DFT results

1. SrTe in P63/mmc, uniaxial strain ∥ [11-20]: +2.4%: evGW0@r2SCAN calculated bandgap 3.19 eV; vs observed: unstrained SrTe (Fm-3m): smallest direct gap 3.6 eV (optical spectroscopy)